Calculated properties

Task: estimate the r²SCAN result for CsF6GeLi [#149] (remark: doubtful).
Answer: hole eff. mass (directional harmonic avg.) 3.519 mₑ

Task: estimate the vdW-DF3-opt1 result for AgCd2GaSe4 [#121].
Answer: calculated smallest direct gap 0.228 eV
Experimentally, AgCd2GaSe4 (Pmn21) has a band gap of 1.7 eV (293 K, optical absorption edge).

Task: estimate the r²SCAN result for Ag4MgSn [#216] (at the lattice parameters of MgCu4Sn).
Answer: lowest Γ-point phonon frequency excluding acoustic modes (imaginary reported as negative) -105.5 1/cm

Q: What does PET-OMat-S (machine-learned potential) give for Mg2SbN [R-3m] (on the lattice of Mg2BiN)?
A: The lowest Γ-point phonon frequency excluding acoustic modes (imaginary reported as negative) is 27.73 1/cm.